DFT results

formula  symmetry  theory  remark  formation enthalpy [eV per atom]  experiment
Au1 Cu1 La2  No. 31  SevenNet-l3i5 (machine-learned potential)  -  -0.52  -
C4 Ge3 Si2 Sn3  No. 1  MACE-MPA-0 (machine-learned potential)  doubtful: it relaxed to a cell whose proportions differ from the given one's by over 8%  0.48  -
Cu4 Mo1 Se8 W1  No. 119  r²SCAN  doubtful: it includes the strain energy of another functional's geometry  -0.41  -
S1 Zr3  No. 63  HSE06  doubtful: it includes the strain energy of another functional's geometry  -0.92  -
Al1 Sc1 Zr2  No. 123  r²SCAN+SOC  -  -0.29  -
Cu1 In8 Ir3  No. 221  PET-MAD-S 1.6 (machine-learned potential)  -  -0.23  -
ordered Ta0.8Nb0.2W  No. 123  PET-MAD-S 1.6 (machine-learned potential)  -  -0.07  -
Ba2 Cu1 Si3  No. 69  MS1  doubtful: it includes the strain energy of another functional's geometry  -0.37  -
Co3 Mn2 Si1  No. 65  PBEsol  -  -0.28  -
Ac1 As1 Li3 P1  No. 12  r²SCAN  -  -1.14  -
Se7 Ta2 Te1 W2  No. 6  r²SCAN  doubtful: it includes the strain energy of another functional's geometry  -0.68  -
F4 Pt1  No. 109  PBEsol  doubtful: two programs disagree under PBEsol  -1.23  F4 Pt1 (Fdd2): formation enthalpy -681.2 kJ/mol, or -1.412 eV per atom (at 298 K, by solution calorimetry)
SrIn5  P6/mmm  HSE06  doubtful: it includes the strain energy of another functional's geometry  -0.26  -
ordered MgS0.5Te0.5  No. 122  HSE06  -  -1.28  -
S2 Se2 Ta1 W1  No. 160  LDA  doubtful: it includes the strain energy of another functional's geometry  -0.98  -
C3 Ge3 Si2  No. 8  r²SCAN  -  0.36  -